| compound | symmetry | theory | average volume per atom [Å3/atom] | experiment |
|---|---|---|---|---|
| TmRuGa<sub>3</sub> | Pm-3m, cubic | DFT-r2SCAN | 17 | volume 17.09 Å³/atom (diffraction) |
| Sr<sub>2</sub>NiPt<sub>3</sub>Sn<sub>4</sub> | P-4m2, tetragonal | DFT-r2SCAN | 23 | - |
| C<sub>16</sub>H<sub>12</sub>FIO<sub>2</sub>S | P-1, triclinic | r2SCAN+rVV10 | 11 | - |
| KTe2F9 | P-1 | r2SCAN+rVV10 | 15 | - |
| SrPd<sub>6</sub>Ge<sub>4</sub> | P-6m2, hexagonal | DFT-r2SCAN | 17 | - |
| La<sub>2</sub>Rh<sub>2</sub>Ag | P4/mbm, tetragonal | DFT-r2SCAN | 23 | - |
| Cs<sub>6</sub>GaAs<sub>3</sub> | P2<sub>1</sub>/m, monoclinic | r2SCAN+rVV10 | 37 | - |
| C<sub>14</sub>H<sub>14</sub>F<sub>2</sub>N<sub>2</sub>NiO<sub>10</sub>S<sub>2</sub> | P-1, triclinic | r2SCAN+rVV10 | 10 | volume 10.09 Å³/atom (150 K, diffraction) |